Computed values

Sr4SnBi4 [P-43n], temperature: 300 by Boltzmann equation in r²SCAN+rVV10 → mean lattice thermal conductivity at 300 K by the Boltzmann equation in r2SCAN 0.57 W/(m K), lattice thermal conductivity in its worst direction at 300 K by the Boltzmann equation in r2SCAN 0.57 W/(m K), ratio of the best direction's lattice thermal conductivity to the worst's at 300 K by the Boltzmann equation in r2SCAN 1.00, mean width of the phonons, as a share of their frequency, in r2SCAN with dispersion forces at 300 K 3.3 %, share of the lattice thermal conductivity that is tunnelling between modes in r2SCAN with dispersion forces at 300 K 31 %
IrMgO6Ti [P42nm, #102] by r²SCAN+U → bulk modulus 189 GPa
pyrite-type F2Ni by r²SCAN+U → largest atomic moment 1.76 μB, magnetisation 0.00 T, lead of parallel spins over the best other order -11 meV per magnetic atom; vs experiment: F2Ni (rutile, P42/mnm): ordered moment 1.99 μB (powder, for Ni, neutron diffraction)
C33Si31 [P-43m, #215] by r²SCAN → bulk modulus 230 GPa
B4HfOSc2 [R-3m, #166], spin-orbit: if heavy by Ziman's formula (on r²SCAN's electron-phonon coupling, with PBEsol's spin-orbit correction) → rise of the phonon-limited resistivity with temperature at 300 K in r2SCAN, with any correction for spin-orbit coupling 0.511 % per K
Sm2Pt2O7 [Fd-3m] by HSE06 (remark: 4f moments left out) → net magnetic moment 0.00 μB/atom
AcGaN2 [P212121, #19] by r²SCAN → electronic permittivity 7.30, lowest optical vibration at Γ 32 cm⁻¹, highest vibration at Γ, with the longitudinal shift 634 cm⁻¹, mean frequency of the polar vibrations 185 cm⁻¹
Br5InSn2(001) slab [I4/mcm, #140], another cut by r²SCAN+rVV10 (remark: may be polar) → surface energy 0.36 J/m2